DFT results

crystal & space group & system & experiment & functional & remark & computed bandgap energy [eV] \\
\hline
Sb6 Y5 Zr1 & C2/m, monoclinic & (010) slab, 12.8 Å slab & - & HSEsol & - & 0.00 \\
Cu1 Ti3 & P4/mmm, tetragonal & (110) slab, 4.0 Å slab & - & HSE & - & 0.00 \\
Br6 Rb2 Re1 & Fm-3m, cubic & (110) slab, 11.1 Å slab & - & HSE & not the ground state & 2.64 \\
Ca4ZnO5 & I4 & - & - & HSE & - & 4.86 \\
Cd2ZnSe3 & P3m1 & (11-20) surface, 10.5 Å film & bulk Cd2ZnSe3 (alloy, P63mc): band gap 1.99 eV (295 K, photoluminescence) & PBEsol+D3 & - & 1.29 \\
Ag1 As1 In2 Se2 & I-4m2, tetragonal & (100) slab, 6.4 Å slab & - & GAM & - & 0.00 \\
Pb2 Sr1 Te3 & Immm, orthorhombic & - & - & HSE & - & 1.70 \\
Ba1 Mg1 & - & slab model of the (101) surface, t ≈ 12 Å, outermost Ba atoms replaced with Sr & - & r²SCAN & - & 0.00 \\